DFT results

When LaPO3 (R3m) is calculated with DFT-PBEsol, the formation enthalpy is -2.7 eV/atom. We ran revPBE0 on Ga$_{2}$Al$_{3}$N$_{5}$ (R3m) (at 6 GPa) and found that its theoretical band-gap energy is 5.1 eV. Experiment gives Al0.6Ga0.4N (alloy, wurtzite, P63mc) a band gap of 4.72 eV (film, 295 K, optical transmission). We ran AM05 on CsRbIn2I6 (Cm) (on the lattice of CsRbIn2Br6) and found that its theoretical band-gap energy is 1.8 eV. When Y$_{6}$BiO$_{12}$ (R-3) (-4.5% biaxial strain in the (11-20) plane) is calculated with DFT-HSE06, the electronic density of states near the Fermi level (within about 0.4 eV) is 0.186 states/eV per atom, the E(ε) − E(0) is 41.30 meV per atom and the direction-averaged in-plane stress σ$_{ip}$ (positive for tension) is -11.87 GPa. When Sc$_{4}$TiVNi$_{6}$ (C2/m) is calculated with r²SCAN+rVV10, the formation enthalpy is -0.4 eV/atom. We ran DFT-PBEsol on Ti$_{2}$NbV$_{2}$Fe (C2/m) (-4.5% biaxial strain in the (100) plane) and found that its min. optical phonon freq. at Γ (imag. as negative) is 123.7 cm^-1. When AuSn$_{2}$ (I4/mcm) is calculated with HSE12, the theoretical band-gap energy is 0.0 eV. Experiment gives AuSn2 (Pbca) a band gap of 0 eV (a metal, no gap). When cobalt distannide (I4/mcm) is calculated with HSEsol+SOC, the mean atomic volume is 17 Å³ per atom. In experiments on CoSn2 (I4/mcm), the volume is 18.42 Å³/atom (diffraction).